Compound & Symmetry & System & Theory & Remark & Result & lab value \\
\hline
Nb$_4$S$_3$Se$_4$Te & P3m1 & - & r2SCAN+D3(BJ) & - & electronic density of states near the Fermi level (within about 0.4 eV) 0.726 states/eV per atom & - \\
β-cobalt & - & antiferromagnetic order between adjacent (111) planes & PBEsol & - & electronic density of states near the Fermi level (within about 0.4 eV) 2.127 states/eV per atom; largest atomic spin magnetic moment 0.002 μ_B & Co (cubic close-packed (fcc), nanocrystalline, Fm-3m): ordered moment 1.8 μB (film, 21.6 nm, for Co, 300 K, SQUID magnetometry) \\
S$_3$O$_4$ & Pmmm & - & r2SCAN & doubtful & electronic density of states near the Fermi level (within about 0.4 eV) 0.421 states/eV per atom & - \\
TiTa3Co8 & P3m1 & - & MS2 & - & electronic density of states near the Fermi level (within about 0.4 eV) 1.206 states/eV per atom & - \\
TaMo$_3$ & I4/mmm & - & AM05 & - & electronic density of states near the Fermi level (within about 0.4 eV) 0.500 states/eV per atom & - \\
Sn$_5$Ge$_{11}$ & Pmm2 & - & LDA & - & electronic density of states near the Fermi level (within about 0.4 eV) 0.062 states/eV per atom & - \\
vanadium dioxide(B) & C2/m & - & LDA & - & electronic density of states near the Fermi level (within about 0.4 eV) 0.510 states/eV per atom; spin polarization around the Fermi energy 60.27 % & - \\
CuZnO$_2$ & P3m1 & - & rVV10 & - & electronic density of states near the Fermi level (within about 0.4 eV) 0.629 states/eV per atom; largest atomic spin magnetic moment 0.001 μ_B & - \\